DFT results

formula & space group & case & theory & remark & result & experiment \\
\hline
(11-20) SrCaNI surface & R-3m & 5.8 Å film & HSE06 & - & theoretical smallest direct gap 1.214 eV & - \\
InPO4 & I-4 & - & HSE12s & - & theoretical smallest direct gap 6.005 eV & - \\
(100) Tl3In2I5 surface & C2/m & 14.0 Å film & HSE06 & doubtful: the cells may differ in a second way, such as a distortion that only some of them made, so their differences needn't come from the stated change & theoretical smallest direct gap 2.794 eV & - \\
(11-20) KNaGe2As2 surface & P3m1 & 3.8 Å film & PBEsol & - & theoretical smallest direct gap 0.903 eV & - \\
AgCd2AlS4 & I-42m & - & PBEsol & - & theoretical smallest direct gap 1.280 eV & - \\
LaOH & F-43m & - & vdW-DF-cx & - & theoretical smallest direct gap 3.689 eV & - \\
AlNbO4 & P21212 & (010) surface, 9.9 Å film & HSE06 & - & theoretical smallest direct gap 3.971 eV & - \\
Mg3Hf2TiN6 & C2/m & - & r2SCAN+D3(BJ)+SOC & - & theoretical smallest direct gap 1.268 eV & - \\
(11-20) Hg2ZnTe3 surface & P3m1 & 9.0 Å film & HSE12s & - & theoretical smallest direct gap 1.655 eV & - \\
YAl3O6 & - & (100) film, about 10 Å thick (on the ordered crystal's own axes), with In for the outermost Al & HISS & doubtful: the cells may differ in a second way, such as a distortion that only some of them made, so their differences needn't come from the stated change & theoretical smallest direct gap 3.676 eV & - \\
KTlCl4 & I41/a & - & HSE06 & - & theoretical smallest direct gap 3.870 eV & - \\
(100) Ga4AlP4As surface & I-4m2 & 3.9 Å film & HSE06 & - & theoretical smallest direct gap 2.735 eV & - \\
(11-20) InGa4P5 surface & R3m & 3.9 Å film & HISS & - & theoretical smallest direct gap 3.043 eV & - \\
HgZn2SSe2 & Imm2 & - & HSE06 & - & theoretical smallest direct gap 1.377 eV & - \\
(100) Tl2HgBr4 surface & C2/m & 11.8 Å film & HSEsol & - & theoretical smallest direct gap 2.773 eV & - \\
LuAgTe2 & P-3m1 & - & HSE12s & - & theoretical smallest direct gap 2.159 eV & - \\
ZnGeO3 & Pnma & (100) surface, 10.1 Å film & HSE06 & - & theoretical smallest direct gap 3.417 eV & - \\
(001) anticotunnite Li2O surface & - & 5.8 Å film & HSE06 & - & theoretical smallest direct gap 3.592 eV & - \\
(11-20) Ca2SF2 surface & P-3m1 & 9.7 Å film & HSE06 & - & theoretical smallest direct gap 3.941 eV & - \\
CaPS3 & R-3 & sheet, 2 layers & rVV10 & - & theoretical smallest direct gap 2.725 eV & - \\
Ba2V2O7 & C2/m & - & HSE12s & - & theoretical smallest direct gap 5.433 eV; hole mass (harmonic mean over directions) 2.750 m_e & Ba2V2O7 (P-1): band gap 3.09 eV (powder, UV-visible absorption edge) \\
InAlN2 & Pna21 & (010) surface, 6.6 Å film & HSEsol & - & theoretical smallest direct gap 2.403 eV & Al0.5In0.5N (alloy, wurtzite, P63mc): optical gap 2.56 eV (film, sputtered on sapphire, degenerate n-type 10^20-10^21 cm-3, Burstein-Moss shifted) \\
(11-20) YCuSe2 surface & P3m1 & 8.1 Å film & N12-SX & - & theoretical smallest direct gap 2.576 eV & - \\
(001) B-Ta2O5 surface & - & 8.0 Å film & HSEsol & - & theoretical smallest direct gap 4.436 eV & bulk Ta2O5 (Amm2): band gap 4.0 eV (powder, diffuse reflectance) \\
Sc2Ga3AlN6 & Cmmm & (010) surface, 19.2 Å film & HSE06 & - & theoretical smallest direct gap 1.586 eV & - \\
(100) Cs2CuAuI6 surface & I4/mmm & 16.1 Å film & HISS & - & theoretical smallest direct gap 1.885 eV & - \\
CaThI6 & C2/m & ultrathin sheet, 3 layers & HSE06+D3(BJ) & - & theoretical smallest direct gap 3.680 eV & - \\
(010) HgZnSe2 surface & Cm & 8.3 Å film & PBEsol & - & theoretical smallest direct gap 1.046 eV & - \\
(010) MgZn4O5 surface & Immm & 6.4 Å film & LDA & doubtful: the cell isn't fully relaxed & theoretical smallest direct gap 1.143 eV & Zn0.8Mg0.2O (alloy, Fm-3m): smallest direct gap 4.73 eV (film, abstract says band gap) \\
MgCd2Se3 & Imm2 & - & r2SCAN & - & theoretical smallest direct gap 1.695 eV & - \\
Ba2Hf3O8 & C2/m & (110) surface, 5.7 Å film & TM & doubtful: the result may have an error that comes from the set-up or the analysis & theoretical smallest direct gap 2.752 eV & - \\
TiSi2C3 & P3m1 & - & sX-LDA & - & theoretical smallest direct gap 1.821 eV; hole mass (harmonic mean over directions) 0.634 m_e & - \\